{"formula": "ScPb2NbO6", "sg": "Amm2", "case": "+2% biaxial strain in the (001) plane, other dimensions held", "lab value": "unstrained ScPb2NbO6 (alloy, Pm-3m): band gap 3.2 eV (optical absorption edge)", "xc": "PBE0", "calculated minimum direct energy gap [eV]": 4.577}